First-principles data

TiB (Pnma)
functional: GGA-PBEsol
DOS within ~0.2 eV of E_F: 0.498 states/eV per atom
Hill-averaged shear modulus G_H: 200.4 GPa
aggregate Young's modulus Y (VRH): 460.8 GPa
ν (Hill average): 0.150
polycrystalline longitudinal sound velocity: 10.19 km/s
polycrystalline transverse sound velocity: 6.539 km/s
experimental value: Young's modulus 371 GPa

VPd6In (No. 123)
functional: r²SCAN+SOC
DOS within ~0.2 eV of E_F: 0.603 states/eV per atom
maximum spin magnetic moment on a single atom: 1.463 μ_B
maximum on-site orbital magnetic moment (absolute value): 0.028 μ_B

CSe2 (No. 64)
functional: evGW0@PBEsol
calculated E_g: 4.73 eV

FeCo7 (No. 187)
functional: HSE06 hybrid DFT
remark: doubtful: the cell isn't fully relaxed
cell volume per atom: 11.7 Å³ per atom

TiZnMg2 (No. 123)
functional: WC
cell volume per atom: 17.6 Å³ per atom

Sc4P3Bi (No. 221)
functional: r2SCAN meta-GGA
Hill-averaged shear modulus G_H: 57.15 GPa
aggregate Young's modulus Y (VRH): 141.3 GPa
C11: 199.9 GPa
C12: 33.97 GPa
C44: 44.35 GPa
ν (Hill average): 0.236

Ti3ZnIn2 (P4/mmm)
functional: SG4
DOS within ~0.2 eV of E_F: 0.953 states/eV per atom
Hill-averaged shear modulus G_H: 58.50 GPa
aggregate Young's modulus Y (VRH): 149.6 GPa
C11: 173.8 GPa
C12: 73.64 GPa
C13: 91.26 GPa

Co4Cu (No. 166)
functional: PBEsol+DMFT
largest paramagnetic-state d-shell local moment at long times: 0.723 μ_B
largest instantaneous d-shell magnetic moment: 1.590 μ_B
effective mass enhancement: 2.095

CeRu2BP (No. 63)
functional: r2SCAN meta-GGA
Debye temperature from elastic constants: 388.8 K

SrSc2S4 (No. 97)
functional: GGA-PBEsol
ε_s: 13.2

Mg2V3O8 (C2/m)
functional: MACE-MPA-0 (machine-learned potential)
minimum optical phonon frequency ω_min at the Γ point (imaginary modes negative): 69.19 cm⁻¹

K5H4Cl (R-3m)
functional: HSE06 hybrid DFT
calculated smallest direct gap: 4.660 eV
median ħω of optical transitions: 8.789 eV

VPd7 (No. 139)
functional: r2SCAN meta-GGA
DOS within ~0.2 eV of E_F: 0.897 states/eV per atom

ZnSnCl6 (R-3), +3% biaxial strain in the (0001) plane
functional: HSE06 hybrid DFT
strain along the (0001) plane normal: -1.704 %

TiV4 (Fmmm)
functional: MACE-MPA-0 (machine-learned potential)
remark: without LO-TO splitting
maximum zone-center phonon frequency (no LO-TO splitting): 255 cm⁻¹

KSnAs (P63mc)
functional: WC
cell volume per atom: 30.9 Å³ per atom
experimental value: volume 31.13 Å³/atom (diffraction)